Calculated properties

1. Cs3N2Pr (P-42_1m): r2SCAN (remark: 4f levels left out) calculated band gap 0.00 eV
2. Br6SiYb (P-31m): r2SCAN+rVV10 (remark: without spin-orbit coupling) calculated band gap 0.30 eV
3. H4MnN2 (I-42d): HSE06 calculated band gap 2.71 eV
4. sinoite (disilicon dinitride oxide): HSE06 calculated band gap 6.60 eV
5. Li2Zn3P2H2 (P3m1): r2SCAN calculated band gap 0.00 eV
6. BaGeO2 (P-1): HSE06 calculated band gap 0.40 eV
7. ThCr2Si2-type As2BaCo2: r2SCAN calculated band gap 0.00 eV [observed: band gap 0 eV (metallic, no gap)]
8. Hf4Ta3 (P6/mmm): r2SCAN calculated band gap 0.00 eV